First-principles data

Zn3Ba2As2O2 in I4/mmm, #139 was studied in HSE06, where its calculated band gap equals 1.0 eV. Ag4Cu3Al in Pmm2 (+2% biaxial strain in the (100) plane) was studied in LDA, where its calculated band gap equals 0.0 eV. HfSiO4 (hafnium(IV) silicate) in Pmc21, #26 was studied in HSE06@PBE, where its calculated band gap equals 6.4 eV. As measured, HfSiO4 (amorphous) has a band gap of 6.0 eV. PtGe3Se3Te in P4/mmm, #123 was studied in LDA, where its calculated band gap equals 0.0 eV. wurtzite-derived magnesium germanium nitride (-1.5% [001] uniaxial strain) was studied in HSE06@PBE, where its calculated band gap equals 4.1 eV. When MgGeN2 (Pna21) is measured, the band gap is 4.28 eV (film, optical transmittance). Within PBEsol, CoAl (cobalt monoaluminide) in P213, #198 (under biaxial strain of +4.5% in the (111) plane, other dimensions fixed) is found to have a calculated band gap of 0.0 eV. Measurements on unstrained CoAl (Pm-3m) find a band gap of 0 eV (metallic, no gap). double perovskite AgCs2AsCl6 in Fm-3m, #225 was studied in PBE, where its calculated band gap equals 1.3 eV. AlGaInP3 in P3m1, #156 (lattice fixed to that of InGaAlAs3) was studied in HSE06, where its calculated band gap equals 1.3 eV. Within HSE06, an atomically thin sheet of ordered In0.75Ga0.25Se0.75S0.25 (+0.75% in-plane biaxial strain) is found to have a calculated band gap of 2.2 eV. Within PBEsol0, RuSi in F-43m is found to have a calculated band gap of 1.3 eV. When RuSi (P213) is measured, the band gap is 0.26 eV (electrical transport). Within LDA+SOC, SnWTe4 in P3m1, #156 is found to have a calculated band gap of 0.0 eV. cubic SrTiO3 in Pm-3m was studied in WC, where its calculated band gap equals 1.8 eV. When SrTiO3 (Pm-3m) is measured, the band gap is 3.3 eV (cubic perovskite, indirect, approximate). Ta2ScLuO8 in P2, #3 was studied in PBE, where its calculated band gap equals 4.1 eV. AlCo2Ta in P4/mmm, #123 (FM) was studied in r²SCAN, where its calculated band gap equals 0.0 eV. Within PBE, LiNbO3 (lithium metaniobate) in C2/m, #12 is found to have a calculated band gap of 3.7 eV. Measurements on LiNbO3 (R3c) find an optical gap of 3.8 eV (optical absorption). Within GW (G0W0@PBE), cubic barium metatitanate in Pm-3m, #221 (remark: doubtful: the step to a band edge, which was taken from another method's bands, may not hold here) is found to have a calculated band gap of 3.0 eV. As measured, it has a band gap of 3.41 eV (thermal gap from high-temperature equilibrium conductivity (above 600 C), conductivity minimum vs PO2). Within HSE06, ordered PbZr0.5Ti0.5O3 in I4mm, #107 ((001) biaxial strain, ε = -2.4%) is found to have a calculated band gap of 3.4 eV. ordered In0.5Ga0.5N in Pmn21, #31 ((001) biaxial strain, ε = +2%) was studied in PBEsol, where its calculated band gap equals 0.2 eV. In the lab, In0.5Ga0.5N (alloy, wurtzite, P63mc) shows a band gap of 1.75 eV (film, 295 K, optical absorption). Within WC, TiGeSi in C2/c, #15 ((001) biaxial strain, ε = -0.8%) is found to have a calculated band gap of 0.0 eV. InAl5N6 in P31m, #157 was studied in HSE06, where its calculated band gap equals 4.2 eV. Within PBEsol, C49 TiSi2 in Cmcm is found to have a calculated band gap of 0.0 eV. Experimentally, it has a band gap of 0 eV (C49, metallic, no gap). Within PBE+D3, KSbO3 (potassium metaantimonate) in Pnma, #62 ((100) biaxial strain, ε = -2.4%) (remark: doubtful: the gap is so narrow that the bands may be crossed or inverted) is found to have a calculated band gap of 0.1 eV. GeC5Si2 in Cm, #8 (+2% strain along the [100] axis, no transverse cell relaxation) was studied in revPBE, where its calculated band gap equals 1.2 eV. Within PBEsol, CdCu2 in P63/mmc, #194 (-1% [11-20] uniaxial strain) is found to have a calculated band gap of 0.0 eV.